Computed values

crystal, symmetry, case, functional, remark, result, experiment
Hf3Ti2S4Se6, Cm, -, DFT (r2SCAN), -, calculated smallest valence-to-conduction band gap at the same k-point 0.399 eV, -
Hf2GeSb, R3m, "Bi substituting for Sb, 1 in 13", DFT (r2SCAN), -, energy of substitution 0.78 eV, -
GaNbHf₂(110) surface, "P4/mmm, #123", 4.9 Å film, DFT-PBEsol, -, workfunction 4.29 eV, -
WNb₂Si₆, "C222, #21", -, PBEsol+DMFT, -, largest local d moment surviving at long times in the paramagnet 0.075 Bohr magnetons; largest instantaneous d-electron local moment 1.707 Bohr magnetons; quasiparticle mass enhancement 1.050, -
V₃B₂(101) surface, "P4/mbm, #127", 5.3 Å film, DFT-PBEsol, -, workfunction 3.91 eV, -
magnesium oxide(112̄0) surface, "P6₃mc, #186", 8.1 Å film, TM, -, EA 2.63 eV, MgO (Fm-3m): electron affinity = 0.85 eV
AgCu5, Amm2, "(010) surface, 7.9 Å film", DFT-PBEsol, -, N(E) within ~0.2 eV of EF 0.352 states/eV per atom, -
Hf3Ti2Se10, -, "Ta substituting for Hf (site 2 of 2) in a sheet, 1 in 6", hybrid DFT (HSE06), -, workfunction 5.04 eV, -
Cs2GeBr3Cl2I, Cm, -, mBEEF, -, harmonic mean of the directional hole effective masses 1.226 m₀, -
InAl₂As₃, "Cmc2₁, #36", -, hybrid DFT (HSE06), -, calculated E_gap 2.00 eV, -
CuPt₄(110) surface, "I4/m, #87", 12.9 Å film, DFT (r2SCAN), -, workfunction 5.36 eV, -
WCo, R-3m, "(11-20) surface, 8.0 Å film", DFT-PBEsol, -, magnetization M 0.28 μB/atom, -
NiTaSi(101̄0) surface, "P6̄2m, #189", 5.3 Å film, BEEF-vdW, doubtful: it includes the strain energy of another functional's geometry, E_surf 2.85 J m-2, -
famatinite-type In₀.₂₅Ga₀.₇₅N, -, -, DFT-PBEsol, -, calculated widest band gap in the vicinity of the Fermi level 0.974 eV; calculated highest occupied to lowest unoccupied eigenvalue gap 0.974 eV, "In0.25Ga0.75N (alloy, P63mc): band gap = 2.55 eV (film, 105 nm, 295 K, optical transmission)"
wurtzite cadmium telluride, -, "substitutional sulfur on the tellurium site, 1 in 18", hybrid DFT (HSE06), -, energy of substitution -0.15 eV, -
Y4N2STe2, C2/m, -, DFT (r2SCAN), -, unit cell dimension a 13.88 Å; unit-cell edge length b 4.022 Å; lattice parameter c 10.43 Å, -